Simulation summary

In experiments on MgAl2O4 (Fd-3m), the highest zone-centre phonon is 768 cm⁻¹ (cubic spinel, single crystal, confocal Raman). Within RPBE, magnesium aluminate spinel (Fd$\bar{3}$m) (remark: without LO-TO splitting) is found to have a highest zone-center phonon of 720 cm⁻¹.

Experiment gives SnTe (Fm-3m) a formation enthalpy of -60.6 kJ/mol (give or take 0.043, at 298 K, by mass spectrometry of the vapour). Within r2SCAN+rVV10, corrected for spin-orbit coupling, rock-salt SnTe (Fm-3m) is found to have a formation energy of -0.27 eV per atom.